First-principles data

## BiSbTe3 (R3m, #160), ultrathin sheet, 2 layers
optB86b-vdW results
remark: doubtful
ionisation energy: 4.93 eV

## rock salt niobium(IV) carbide
r2SCAN meta-GGA results
remark: doubtful: it includes the strain energy of another functional's geometry
enthalpy of formation: -0.70 eV per atom
experimental value: formation enthalpy -33.2 kcal/mol (298 K)

## TaTi3C4 (C2/m, #12)
revTPSS results
DOS within ~0.4 eV of EF: 0.225 states/eV per atom

## carbon dioxide (CO2) (P3_121, #152), (0001) slab, 7.7 Å film
PBE0@PBE results
ionisation energy: 11.03 eV

## Ni2B (I4/mcm), neutral B interstitial, 24-atom cell, Ni-rich
GGA-PBEsol results
formation energy: 3.17 eV

## Ge7C (P-43m), Si substituting for C, 1 in 4
GGA-PBE results
substitutional energy: -2.60 eV

## HfZrTiN3 (P3m1, #156), F_N center (site 4 of 6), 16.7% F
DFT-LDA results
DOS within ~0.4 eV of EF: 0.443 states/eV per atom

## VIr3 (Pm-3m), (111) surface, 8.8 Å film
GGA-PBEsol results
average nearest-neighbor distance: 2.544 Å
film thickness measured between the outermost atomic centers: 6.482 Å
shortest nearest-neighbor distance: 2.513 Å

## Ru2PAs (Pmn2_1, #31)
GGA-PBEsol results
DOS within ~0.2 eV of EF: 0.587 states/eV per atom

## calcite-type ferric borate, Si_B center, 25% Si
DFT-LDA results
remark: not the ground state
DOS within ~0.4 eV of EF: 0.625 states/eV per atom
spin polarization P close to the Fermi level: -54.25 %
total magnetization of the cell: 18.48 Bohr magnetons
maximum local spin moment: 3.873 Bohr magnetons

## YScN2 (110) surface (P4/mmm, #123), 7.1 Å film
WC results
remark: doubtful: it includes the strain energy of another functional's geometry
surface formation energy: 1.19 J/m2

## LaOBiSeS, sheet
MACE-MPA-0 (machine-learned potential) results
remark: doubtful: the cell and its end members may not have kept one structure
alloy formation energy referenced to the corresponding LaOBiS2 and LaOBiSe2 sheets: -24.64 meV/atom

## NiAs-type CrSb (P63/mmc), (10-10) surface, 6.7 Å film
DFT-LDA results
calculated band gap: 0.00 eV
experimental value: bulk CrSb (P63/mmc): band gap 0 eV (a metal, no gap)

## LiMgPtSn (F-43m, #216)
GGA-PBEsol results
enthalpy of formation: -0.69 eV per atom

## WMoTe4 (C2/m), sheet, 1 layer
PBE+D3(BJ) results
enthalpy of formation: -0.03 eV per atom

## niobium monoxide (NbO) (Pm-3m, #221), B_O center, 1 in 12
GGA-PBEsol results
DOS within ~0.4 eV of EF: 0.337 states/eV per atom

## MgZnO2 (010) surface (Pmmn, #59), 4.2 Å film
revPBE+D3(BJ) results
electron affinity (EA): 2.88 eV

## NiCu2Al3 (P2/m, #10), neutral V_Ni center, 24-atom cell
GGA-PBE results
DOS within ~0.4 eV of EF: 0.220 states/eV per atom

## CoRuCu2Al8 (I4/mmm)
LDA (VWN) results
remark: doubtful: it includes the strain energy of another functional's geometry
ΔH_mix relative to RuCuAl4 (P4/mmm) and CoCuAl4 (P4/mmm): 5.384 meV/atom

## yttrium mononitride (YN) (Fm-3m, #225)
SevenNet-0 (machine-learned potential) results
volume: 14.9 Å³ per atom
experimental value: volume 14.50 Å³/atom (diffraction)

## lithium chloride (LiCl), (10-10)-oriented film, about 14 Å thick, with F for the outermost Cl
GGA-PBEsol results
ionisation energy: 7.04 eV

## alpha-germanium(IV) nitride, neutral V_N center (site 3 of 4), 28-atom cell, Ge-rich
DFT-LDA results
remark: doubtful: it includes the strain energy of another functional's geometry
formation energy: 2.45 eV

## Lu2YN3 (010) surface (Immm, #71), 4.8 Å film
r2SCAN meta-GGA results
electron affinity (EA): 2.03 eV

## chalcopyrite AGS (110) surface (I-42d, #122), 5.9 Å film
DFT-LDA results
electron affinity (EA): 4.56 eV